Simulation summary

Bi2FeAlO6 (R3)
functional: PBE+U
remark: not the ground state
magnetic moment per atom: 0.50 μB/atom

HfTi4N5 (I4/m)
functional: GGA-PBEsol
density of states within about 0.2 eV of the Fermi energy: 0.424 states/eV per atom

rock-salt indium monoselenide
functional: SCAN
density of states within about 0.2 eV of the Fermi energy: 0.482 states/eV per atom
Fermi-surface average of v<sub>F</sub>: 8.537 10⁵ m/s
Voigt–Reuss–Hill shear modulus: 15.12 GPa
VRH-averaged elastic modulus E: 42.07 GPa
second-order elastic constant C<sub>11</sub>: 76.08 GPa
second-order elastic constant C<sub>12</sub>: 58.90 GPa

brookite (titania), uniaxial strain ε = -1% along [010]
functional: Buckingham (force field)
V/N: 10.5 Å³ per atom
experiment: unstrained TiO2 (Pbca): volume = 10.72 Å³/atom (diffraction)